Calculated properties

Formula, Space group, System, Method, Remark, Result, expt.
InZr₂C MAX phase, -, "(0001) biaxial strain, ε = -3%", vdW-DF-cx, -, density of states within about 0.2 eV of the Fermi energy 0.316 states/eV per atom, -
Ni₃Te₂, P2₁/m, "(001) biaxial strain, ε = +1%", LDA, -, density of states within about 0.2 eV of the Fermi energy 0.830 states/eV per atom, -
NiCoIrSi₆, I4mm, 6 GPa, GGA-PBEsol, -, density of states within about 0.2 eV of the Fermi energy 0.289 states/eV per atom, -
MoWTaP₃, Cm, -, vdW-DF-cx, -, density of states within about 0.2 eV of the Fermi energy 0.496 states/eV per atom, -
Ru₄NbWTi₂, Pmmm, -, GGA-PBE, -, density of states within about 0.2 eV of the Fermi energy 0.871 states/eV per atom; Voigt–Reuss–Hill shear modulus 94.29 GPa; aggregate Young's modulus Y (VRH) 250.2 GPa, -
Ni₂EuAs₂, I4/mmm, "+1.6% (001) biaxial strain, out-of-plane dimension fixed", GGA-PBE, doubtful, density of states within about 0.2 eV of the Fermi energy 0.973 states/eV per atom; electron spin polarization in an energy window around E_F 48.15 %, -
NiPt₂Co, P3m1, "+3% (0001) biaxial strain, out-of-plane dimension fixed", GGA-PBEsol, -, density of states within about 0.2 eV of the Fermi energy 1.235 states/eV per atom; ⟨v_F⟩ 2.962 10⁵ m/s; electron spin polarization in an energy window around E_F -65.44 %; largest local magnetic moment (spin contribution) 1.976 Bohr magnetons; total energy per atom referenced to zero strain 40.16 meV/atom; direction-averaged in-plane stress σ_ip (positive for tension) 15.05 GPa, -
cubic GaMn₃, Fm3̄m, uniaxial [110] strain of +4.5%, r²SCAN, -, density of states within about 0.2 eV of the Fermi energy 0.711 states/eV per atom; ⟨v_F⟩ 2.789 10⁵ m/s; electron spin polarization in an energy window around E_F -11.46 %; largest local magnetic moment (spin contribution) 3.410 Bohr magnetons, "unstrained GaMn3 (I4/mmm): ordered moment = 3 μB (powder, for Mn, neutron diffraction)"
MoNbCN, C2, "(001) biaxial strain, ε = -3%", rSCAN, -, density of states within about 0.2 eV of the Fermi energy 0.152 states/eV per atom; total energy per atom referenced to zero strain 46.31 meV/atom; direction-averaged in-plane stress σ_ip (positive for tension) -24.15 GPa, -
PdO₂, I4₁/amd, -, GGA-PBE, -, density of states within about 0.2 eV of the Fermi energy 0.558 states/eV per atom, -
NbH, I4/mmm, -, r²SCAN, -, density of states within about 0.2 eV of the Fermi energy 0.408 states/eV per atom; ⟨v_F⟩ 5.681 10⁵ m/s, -
NbW2TaSi5, Cm, -, rev-vdW-DF2, -, density of states within about 0.2 eV of the Fermi energy 0.388 states/eV per atom, -
simple cubic Bi, -, -, RPBE, -, density of states within about 0.2 eV of the Fermi energy 0.605 states/eV per atom, -
InPt₅As, P4/mmm, -, GGA-PBE, -, density of states within about 0.2 eV of the Fermi energy 0.171 states/eV per atom, -
MoWTa, Fmm2, uniaxial [100] strain of -3%, LAK, -, density of states within about 0.2 eV of the Fermi energy 0.442 states/eV per atom; ⟨v_F⟩ 7.699 10⁵ m/s, -
AlAuNi₂Sb₂, R3m, -, GGA-PBEsol, -, density of states within about 0.2 eV of the Fermi energy 0.403 states/eV per atom, -
In5PSb4, R3m, -, GGA-PBE, doubtful, density of states within about 0.2 eV of the Fermi energy 0.046 states/eV per atom, -
Ni₃Co₃Fe₂, P4mm, -, GGA-PBE, -, density of states within about 0.2 eV of the Fermi energy 0.788 states/eV per atom; electron spin polarization in an energy window around E_F -51.62 %; largest local magnetic moment (spin contribution) 2.685 Bohr magnetons, -
Ta₂CSi, Pmc2₁, -, r²SCAN+SOC, -, density of states within about 0.2 eV of the Fermi energy 0.282 states/eV per atom, -
Al₄Ni₃Pt, P4/mmm, +3.6% shear deformation between [001] and [110], GGA-PBEsol, -, density of states within about 0.2 eV of the Fermi energy 0.407 states/eV per atom; total energy per atom referenced to zero strain 5.314 meV/atom; shear stress σ_s 3.981 GPa, -
Ta₂S₅, I4/mmm, -, WC, -, density of states within about 0.2 eV of the Fermi energy 0.428 states/eV per atom, -
AuBO2, R-3m, -, r²SCAN, doubtful, density of states within about 0.2 eV of the Fermi energy 0.266 states/eV per atom, -
AgNa, Fd3̄m, -, LDA, -, density of states within about 0.2 eV of the Fermi energy 0.275 states/eV per atom; ⟨v_F⟩ 9.629 10⁵ m/s, -
Ge₆O, P3̄1m, -, PBE+SOC, "doubtful: the k-mesh, or the interpolation on it, may be too coarse", density of states within about 0.2 eV of the Fermi energy 0.492 states/eV per atom, -
CoMnP, P6̄2m, "(0001) biaxial strain, ε = -1.2%", GGA-PBE, -, density of states within about 0.2 eV of the Fermi energy 0.562 states/eV per atom; electron spin polarization in an energy window around E_F -47.09 %; largest local magnetic moment (spin contribution) 2.651 Bohr magnetons; total energy per atom referenced to zero strain 3.889 meV/atom; direction-averaged in-plane stress σ_ip (positive for tension) -4.574 GPa, -
antiperovskite GaCr₃N, Pm3̄m, -, GGA-PBEsol, -, density of states within about 0.2 eV of the Fermi energy 0.997 states/eV per atom, -
Fe2CoNi, Fm-3m, at 12 GPa, r²SCAN, -, density of states within about 0.2 eV of the Fermi energy 1.231 states/eV per atom; ⟨v_F⟩ 2.529 10⁵ m/s; electron spin polarization in an energy window around E_F -79.65 %; largest local magnetic moment (spin contribution) 2.959 Bohr magnetons, -
Ga₃NSb₂, Immm, -, LDA, -, density of states within about 0.2 eV of the Fermi energy 0.289 states/eV per atom, -
SnCd₃Se₂Te₂, Pmmm, in the unit cell of Pb₃SnSe₂Te₂, r²SCAN, -, density of states within about 0.2 eV of the Fermi energy 0.162 states/eV per atom, -
NiCo₂Fe, P4/mmm, -, SCAN, -, density of states within about 0.2 eV of the Fermi energy 0.678 states/eV per atom; ⟨v_F⟩ 4.204 10⁵ m/s; electron spin polarization in an energy window around E_F -62.28 %; largest local magnetic moment (spin contribution) 2.961 Bohr magnetons, -
Pt₂CoRh, C2/m, "+2% strain along [001], no Poisson relaxation", GGA-PBE, -, density of states within about 0.2 eV of the Fermi energy 1.363 states/eV per atom; ⟨v_F⟩ 2.998 10⁵ m/s; electron spin polarization in an energy window around E_F -22.62 %; largest local magnetic moment (spin contribution) 2.020 Bohr magnetons, -
Ti₂CS, P6₃/mmc, -, optB86b-vdW, -, density of states within about 0.2 eV of the Fermi energy 0.255 states/eV per atom, -